First-principles data

[PBE] Nb2Co3Ag in R-3m, rhombohedral, -0.5% uniaxial strain along [1-100] (remark: doubtful): magnetic moment = 0.8 μ_B/atom
[PBE] ordered CsPbCl1.5Br1.5 in P-4m2, tetragonal: D_calc = 4.189 g/cm3, mean nearest-neighbour distance = 3.156 Å, length of lattice vector a = 5.885 Å, unit-cell parameter c = 11.75 Å, average of the 6 shortest interatomic distances from the Pb site = 2.941 Å
[SevenNet-l3i5 (machine-learned potential)] PbSnO2S in P4/mmm, tetragonal: elastic tensor component C44 = 26.67 GPa, Poisson's ratio from the Hill-averaged bulk and shear moduli = 0.280, polycrystalline longitudinal sound velocity = 4.668 km/s, transverse sound velocity vt of the polycrystalline aggregate = 2.582 km/s, Debye characteristic temperature from elastic data = 330.4 K
[HSE06] SnO2 in P42/mnm, tetragonal, on the lattice of RuO2: computed band gap = 4.4 eV; vs measured: SnO2 (P42/mnm): band gap = 3.6 eV (n-type)
[LDA] MoSeS in P-6m2, hexagonal, +1.5% biaxial strain in the (0001) plane: conduction-band effective mass = 0.74 mₑ
[PBE+D3(BJ)] rhombohedral Sb2Se3: D_calc = 6.079 g/cm3, mean nearest-neighbour distance = 2.835 Å, length of lattice vector a = 4.023 Å, unit-cell parameter c = 28.08 Å, average distance from the Se site to its first coordination shell = 2.888 Å; vs measured: Sb2Se3 (Pnma): density = 5.81 g/cm³ (300 K); Sb2Se3 (R-3m): a = 4.02 Å (film, 15 nm, RHEED)
[PBEsol] ordered TlCl0.5I0.5 in Amm2, orthorhombic: harmonic average of the effective mass of holes over crystal directions = 0.332 mₑ
[MACE-MPA-0+D3(BJ) (machine-learned potential)] ordered Sc0.25In0.25Al0.5N in P3m1, trigonal, at 3 GPa: mean atomic volume = 12 Å^3/atom